Computed values

Experimentally, ZnTe (P63mc) has a band gap of 2.3 eV (nanostructure, micro-photoluminescence of single nanowires at room temperature). Calculations on substitutional Mo on the Zn site in wurtzite zinc telluride (1 in every 18 substituted) with HSE06 (remark: doubtful: a missing or small moment may come from starting with too little spin, or none) yield a computed widest DOS gap near the Fermi level EF of 1.406 eV and a computed energy gap between occupied and unoccupied states of 1.406 eV. Calculations on a (110) film of CaHg (about 10 Å thick, with Mg for the outermost Hg) with PBEsol+D3 yield a work function Φ of 3.29 eV. With r²SCAN, we obtain for a neutral Ga vacancy in Cu2GaAlO4 (space group Pmma) (32-atom cell) a mean radial displacement of the defect's first coordination shell (positive outward) of 0.111 Å and a largest displacement of a host atom of 0.116 Å. Calculations on a neutral Se-on-B antisite in Y5BSe4 (space group I4/m) (40-atom cell) with PBEsol yield a D(E) averaged from about 0.4 eV below to about 0.4 eV above EF of 0.361 states/eV per atom. With r²SCAN+rVV10, we obtain for NbLi2F6 (space group P-31m, trigonal) a computed band gap Eg of 0.00 eV. With HSE06, we obtain for substitutional Ag on the Mg site in InMgCa (space group I4/mmm, tetragonal) (1 in every 10 substituted) a D(E) averaged from about 0.4 eV below to about 0.4 eV above EF of 0.503 states/eV per atom. With HSE06, we obtain for neutral H in an interstitial position in Ga2Sc4CN (space group P-3m1, trigonal) (32-atom host supercell) a D(E) averaged from about 0.4 eV below to about 0.4 eV above EF of 0.261 states/eV per atom. With PBEsol, we obtain for ordered Al0.5Ga0.5PTe2Se2 (space group P1, triclinic) an aggregate compressional wave velocity VP of 2.796 km/s, a polycrystalline transverse sound velocity of 1.603 km/s and a Debye temperature from elastic constants of 174.1 K. Calculations on the (11-20) Cu2Ni3Co surface (space group P3m1, trigonal) (4.9 Å thick film) with PBEsol yield a work function Φ of 4.56 eV. With r²SCAN, we obtain for TaTi15Ru12Cu4 (space group Fmmm) a length of lattice vector a of 8.661 Å, a lattice parameter b of 12.30 Å and a c-axis length of 17.36 Å. With SOGGA11, we obtain for substitutional Cd on the Cu site in TiCu2Rb2S4 (space group P4_2/mcm, tetragonal) (1 in every 8 substituted) (remark: doubtful: it includes the strain energy of another functional's geometry) a substitutional energy of 0.98 eV. Calculations on Mn substituting for Si in Si2CN4 (space group Aea2) (12.5% Mn) with SOGGA11-X yield a computed widest DOS gap near the Fermi level EF of 3.776 eV, a computed energy gap between occupied and unoccupied states of 3.776 eV, a total spin magnetic moment of the cell of 3 μB and a max. atomic spin moment ms of 3.012 μB. With AM05, we obtain for Ni9Y2Mg (space group C2/m, monoclinic) (remark: doubtful: the run may have ended in a false, metastable or unconverged electronic or spin state) a spin polarisation of the electronic states near the Fermi level of -9.80 % and a max. atomic spin moment ms of 0.167 μB. With TASK, we obtain for a (110) film of BaPdS2 (about 11 Å thick, with Ca for the outermost Ba) an electron affinity χ of 3.46 eV. With PET-OMat-S (machine-learned potential), we obtain for substitutional Cu on the Pd site in PdZr2Hf (space group P4/mmm, tetragonal) (1 in every 8 substituted) a substitutional energy of 1.07 eV. With r²SCAN, we obtain for substitutional Pb on the In site (site 2 of 5) in AlIn5As4Sb2 (space group P3m1, trigonal) (1 in every 15 substituted) a length of lattice vector a of 4.387 Å, a c-axis length of 21.63 Å, a doped-site bond distance d_avg, averaged over the 4 nearest neighbours of 2.798 Å and a change in average atomic volume of 1.148 %. With MVS, we obtain for ULiN2 (space group I4_1/amd, tetragonal) a D(E) averaged from about 0.4 eV below to about 0.4 eV above EF of 0.442 states/eV per atom, a spin polarisation of the electronic states near the Fermi level of 92.68 % and a max. atomic spin moment ms of 1.122 μB. Calculations on the (110) PtSr2H6 surface (space group Cmce, orthorhombic) (5.1 Å thick film) with N12-SX yield a computed minimum direct energy gap of 3.501 eV. Measurements on BaGe7P12 (R-3) find a band gap of 1.6 eV (powder, diffuse reflectance). Calculations on BaGe7P12 (space group R-3, rhombohedral) with RS-DDH yield a computed widest DOS gap near the Fermi level EF of 1.537 eV and a computed energy gap between occupied and unoccupied states of 1.537 eV. Calculations on a (100) film of SrScHfPt2 (about 9 Å thick, with Ir for the outermost Pt) with PBEsol yield a work function Φ of 3.33 eV. Calculations on PdIrRu (space group P3m1, trigonal) with PBEsol yield a C33 of 521.6 GPa, a C44 of 99.34 GPa, a ν_VRH of 0.296, an aggregate compressional wave velocity VP of 5.551 km/s, a polycrystalline transverse sound velocity of 2.987 km/s and a Debye temperature from elastic constants of 412.4 K. With r²SCAN, we obtain for In substituting for Zn (site 1 of 3) in Cd5Zn3Se6Te2 (space group R3m) (1 in 9) (remark: doubtful: the moment doesn't fit the electron count, so bands are partly filled on this k-mesh) a total spin magnetic moment of the cell of 0.556 μB and a max. atomic spin moment ms of 0.139 μB. With LDA, we obtain for substitutional Ru on the Hf site (6-fold site) in Hf3Ge2 (space group P4/mbm, tetragonal) (1 in every 18 substituted) (remark: doubtful: it includes the strain energy of another functional's geometry) a substitutional energy of 1.55 eV. With PBEsol, we obtain for the (110) Cu2MoTi3 surface (space group P4/mmm, tetragonal) (4.4 Å thick film) a computed band gap Eg of 0.00 eV.